{"formula": "MoS2", "case": "Sb substituting for Mo in a sheet, 1 in 12", "xc": "PBE", "calculated widest gap in the density of states around E_F [eV]": 0.744, "calculated ε(lowest unoccupied) − ε(highest occupied) [eV]": 0.000}
{"formula": "hafnium nitride (Hf3N4)", "sg": "I41/amd, no. 141", "case": "substitutional indium impurity at the hafnium site (4-fold site), 1 out of 12", "xc": "PBEsol", "remark": "doubtful: the moment doesn't fit the electron count, so bands are partly filled on this k-mesh", "calculated widest gap in the density of states around E_F [eV]": 1.107, "calculated ε(lowest unoccupied) − ε(highest occupied) [eV]": 0.000, "expt.": "undoped Hf3N4 (cubic (c-Hf3N4), I-43d): band gap 1.8 eV"}
{"formula": "CaPbMo2O8", "sg": "I-4", "xc": "HSE06@PBE", "calculated widest gap in the density of states around E_F [eV]": 4.121, "calculated ε(lowest unoccupied) − ε(highest occupied) [eV]": 4.121}
{"formula": "lead fluoride (PbF2)", "sg": "Immm, no. 71", "case": "substitutional oxygen impurity at the fluorine site, biaxial ε_∥ = +1.6% on (110), 12.5% O", "xc": "PBEsol", "calculated widest gap in the density of states around E_F [eV]": 2.919, "calculated ε(lowest unoccupied) − ε(highest occupied) [eV]": 0.255, "expt.": "undoped PbF2 (CaF2 type, Fm-3m): band gap 5.0 eV (approximate)"}
{"formula": "ordered W0.5Mo0.5O2", "sg": "P-6m2, no. 187", "case": "neutral oxygen interstitial, supercell size: 24 atoms", "xc": "r²SCAN", "calculated widest gap in the density of states around E_F [eV]": 0.670, "calculated ε(lowest unoccupied) − ε(highest occupied) [eV]": 0.670}
{"formula": "LiAsF6", "sg": "R-3", "case": "neutral F interstitial, 32-atom cell", "xc": "PBE", "calculated widest gap in the density of states around E_F [eV]": 2.713, "calculated ε(lowest unoccupied) − ε(highest occupied) [eV]": 1.526}
{"formula": "HfZr3O8", "sg": "Amm2", "case": "neutral O vacancy (site 6 of 6), 24-atom cell", "xc": "HSE06@PBE", "calculated widest gap in the density of states around E_F [eV]": 3.712, "calculated ε(lowest unoccupied) − ε(highest occupied) [eV]": 2.157}
{"formula": "ordered Ge0.5Si2.5N4", "sg": "Pm, no. 6", "xc": "r²SCAN+D3(BJ)", "calculated widest gap in the density of states around E_F [eV]": 4.685, "calculated ε(lowest unoccupied) − ε(highest occupied) [eV]": 4.685}
{"formula": "InGa3N4", "sg": "P63mc", "xc": "HSE06@PBE", "calculated widest gap in the density of states around E_F [eV]": 2.112, "calculated ε(lowest unoccupied) − ε(highest occupied) [eV]": 2.112, "expt.": "InGa3N4 (alloy, P63mc): band gap 2.55 eV (film, 105 nm, 295 K, optical transmission)"}
{"formula": "titanium oxide (TiO2)", "sg": "Cmmm, no. 65", "case": "biaxially strained by +3% in the (110) plane", "xc": "LDA", "calculated widest gap in the density of states around E_F [eV]": 1.720, "calculated ε(lowest unoccupied) − ε(highest occupied) [eV]": 1.720, "expt.": "unstrained TiO2 (anatase, I41/amd): band gap 3.2 eV"}
{"formula": "fluorite CeO2", "case": "substitutional gadolinium impurity at the cerium site, 1 out of 8", "xc": "PBE", "calculated widest gap in the density of states around E_F [eV]": 1.796, "calculated ε(lowest unoccupied) − ε(highest occupied) [eV]": 0.000, "expt.": "undoped CeO2 (fluorite, Fm-3m): band gap 3.23 eV (diffuse reflectance)"}
{"formula": "MoSSe", "sg": "P3m1, no. 156", "case": "substitutional vanadium impurity at the molybdenum site (site 3 of 4), with 25% vanadium", "xc": "PBE0", "calculated widest gap in the density of states around E_F [eV]": 0.364, "calculated ε(lowest unoccupied) − ε(highest occupied) [eV]": 0.364, "net magnetic moment of the simulation cell (spin only) [Bohr magnetons]": 0.997, "maximum local spin moment [Bohr magnetons]": 1.113, "expt.": "MoSSe (P3m1): band gap 1.96 eV (film, 1 layer, 13 K, scanning tunnelling spectroscopy)"}